Crystal; Space group; Case; Method; Remark; Result; experiment
trigonal Si₂CGe; P3m1; neutral Si vacancy (next to 4 Ge), 32-atom cell, from the pure elements; r2SCAN+D3(BJ)-ATM; doubtful; ΔEf -0.89 eV; -
L12 PdAu₃; -; -; PET-OMat-S (machine-learned potential); -; bulk modulus K 143 GPa; -
hexagonal NaSnP; P6₃mc; (112̄0) facet, 7.7 Å film; HSE06@PBE; -; computed minimum direct band gap 1.651 eV; -
tetragonal Sn₃GeO₄; I4mm; 2D sheet, 1 layer; DFT-LDA; -; ionization energy 5.64 eV; -
rhombohedral MgCdZn₂S₄; R3m; -; vdW-DF-cx; doubtful: it includes the strain energy of another functional's geometry; E_f -0.99 eV atom⁻¹; -
orthorhombic RbO; Immm; (100) facet, 8.3 Å film; DFT (PBEsol); -; surface formation energy 0.41 J m⁻²; -
trigonal InGaAlAs₃; P3m1; (112̄0) facet, 10.4 Å film; DFT-LDA; -; CBM depth below vacuum 4.40 eV; -
α-GeS; -; 2D sheet, 1 layer; rev-vdW-DF2; -; computed minimum direct band gap 1.621 eV; bulk GeS (Pnma): smallest direct gap = 1.59 eV (single crystal, 295 K, photoreflectance)
rhombohedral Al₂Se₃; R3; As atom occupying a Se lattice site (site 2 of 4), 1 in 24; r2SCAN meta-GGA; -; "total spin moment ms of the cell 0.999 μB; largest local spin magnetic moment μ_spin 0.075 μB"; -
CuPt-ordered InGaSb₂; -; neutral Sb-on-In antisite, 28-atom cell; DFT (PBE); -; "average outward displacement of the defect's nearest neighbors 0.093 angstrom; maximum displacement of a host atom from its unrelaxed position 0.139 angstrom"; -
Hf7ZrC8; P4/mmm; S substituting for C (site 1 of 4), 12.5% S; DFT (PBE); -; "lattice parameter a 4.735 angstrom; cell length c 9.426 angstrom; average distance from the dopant site to its 6 nearest neighbors 2.418 angstrom; ΔV/V (per-atom volumes) 4.779 %"; -
hexagonal MoN; P6₃/mmc; S atom occupying a N lattice site, 1 in 16; DFT-LDA; doubtful: it includes the strain energy of another functional's geometry; energy of substitution 2.35 eV; -
orthorhombic Sn₄Ge₂HfSiO₁₆; Fmmm; neutral Si-on-Sn antisite (site 2 of 2), 24-atom cell, from the pure elements; DFT (PBE); doubtful; ΔEf -2.31 eV; -
rhombohedral Ga₃Al₄P₇; R3m; neutral Ga vacancy (site 2 of 3), 42-atom cell; DFT (PBEsol); -; "average outward displacement of the defect's nearest neighbors -0.204 angstrom; maximum displacement of a host atom from its unrelaxed position 0.241 angstrom"; -
hexagonal In; P6₃/mmc; (0001) facet, 13.8 Å film; DFT (PBEsol); -; computed Eg 0.00 eV; bulk In (phase not stated): band gap = 0 eV (a metal, no gap)
cubic HfSiO₄; F4̄3m; In atom occupying a Si lattice site, 1 in 4; rSCAN; -; "computed maximum bandgap in the neighbourhood of the Fermi energy 4.724 eV; computed electronic gap between occupied and empty levels 0.000 eV"; undoped HfSiO4 (amorphous): band gap = 6.0 eV